| formula | space group | theory | remark | result | experimental value |
|---|---|---|---|---|---|
| Lu3HfV4O12 | P21/m | DFT-r2SCAN | - | theoretical density 8.20 g/cm3; signed distance to the hull of all other phases (positive above) 65 meV/atom; cohesion energy 6.80 eV per atom; N(EF) 0.19 per eV per atom | - |
| gadolinium sesquioxide (Gd2O3) | P21/m | a learned potential, on slabs that it relaxed and DFT didn't | - | area-weighted surface energy of the Wulff shape (MLIP-relaxed slabs, no DFT relaxation) 1.09 J m⁻²; area fraction of the dominant facet family in the Wulff shape (MLIP-relaxed slabs, no DFT relaxation) 43 %; flatness of the Wulff polyhedron based on surface slabs relaxed only with a machine-learned force field 1.78; Wulff shape elongation (MLIP-relaxed slabs, no DFT relaxation) 1.01; sphericity Ψ of the Wulff construction from slabs optimized with a machine-learned interatomic potential and not with DFT 0.87 | - |
| GdBi8Ge7SbTe19 | Cm | r2SCAN+rVV10 | - | formation enthalpy -0.23 eV per atom | - |
| BaCdO | P4/nmm | DFT-r2SCAN | - | elastic shear modulus 25 GPa; E-modulus 66 GPa | - |
| Ta4WC5 | I4/m | DFT-r2SCAN | - | elastic shear modulus 219 GPa; E-modulus 543 GPa | - |
| Sc2TeS2 | Immm | DFT-r2SCAN | - | theoretical density 3.71 g/cm3; signed distance to the hull of all other phases (positive above) 20 meV/atom; cohesion energy 5.17 eV per atom | - |
| h-BN-type ZnO | P63/mmc | HSEsol | - | formation enthalpy -1.54 eV per atom | ZnO (zincite, P63mc): formation enthalpy = -348.3 kJ/mol (298 K) |
| BaCa8Y4Hf16Cu6Te12Se | P4/mmm | DFT-r2SCAN | - | theoretical density 7.61 g/cm3; signed distance to the hull of all other phases (positive above) 47 meV/atom; cohesion energy 4.98 eV per atom; N(EF) 0.36 per eV per atom | - |
| AlSi2C2N | P3m1 | DFT-r2SCAN | - | calculated minimum vertical gap between the valence and conduction bands 3.45 eV | - |
| TiPt2Cd | P4/mmm | DFT-r2SCAN | the magnetic order is undecided | maximum local magnetic moment 0.50 μB; volume magnetization μ0M 0.00 T; magnitude of the spin polarization at the Fermi level 0.00 %; ferromagnetic stabilization energy relative to the lowest competing magnetic order -1.6 meV per magnetic atom | - |
| Ta10C9 | R-3m | DFT-r2SCAN | - | atomic volume 11.5 Å3/atom | - |
| magnesium hafnate (MgHfO3) | R3c | DFT-HSE06 | - | calculated minimum vertical gap between the valence and conduction bands 6.93 eV; theoretical density 7.32 g/cm3; signed distance to the hull of all other phases (positive above) 29 meV/atom | - |
| Li4MgIn2GeTe4S4 | P-42m | DFT-r2SCAN | - | bulk modulus B0 34 GPa | - |
| Rb2MgZn2Si2H10 | C2/m | a fit to the RPA's screening (on r2SCAN's bands) | - | screening wave vector 1.12 Å⁻¹ | - |
| RhBiSb (010) surface | P21/c | r2SCAN+rVV10 | - | surface energy per unit area 1.14 J m⁻² | - |
| CaGa3Si | I4mm | DFT-r2SCAN | - | net spin moment 0.00 μB per atom | - |
| YBi2O4Cl | P4/mmm | DFT-HSE06 | - | calculated VBM–CBM gap 2.43 eV | optical gap = 2.5 eV (from a Tauc plot that assumes an indirect gap, at an unstated temperature, by diffuse reflectance, on a powder) |
| BiReO4 | Cmcm | DFT-r2SCAN | - | bulk modulus B0 148 GPa | - |
| KSbS2 | C2/c | DFT-PBEsol | - | hydrogenic donor binding energy 66.7 meV; effective Bohr radius of a hydrogenic donor 8.8 angstrom; static relative permittivity εr screening a point charge 12.2 | - |
| CuGe8Se8 | R3m | r2SCAN+rVV10 | - | theoretical density 5.36 g/cm3; signed distance to the hull of all other phases (positive above) 105 meV/atom; cohesion energy 3.56 eV per atom; N(EF) 0.32 per eV per atom | - |
| K2NiF4-type dibarium stannate (001) surface | - | DFT-r2SCAN | - | VBM depth below vacuum 3.84 eV | - |
| K5AgO2S | P4/mmm | r2SCAN+rVV10 | - | bulk modulus B0 29 GPa | - |
| FeNi6Al | P4/mmm | DFT-r2SCAN | - | elastic shear modulus 106 GPa; E-modulus 272 GPa | - |
| Lu2RuAl (331) surface | Fm-3m | DFT-r2SCAN | - | surface energy per unit area 1.41 J m⁻² | - |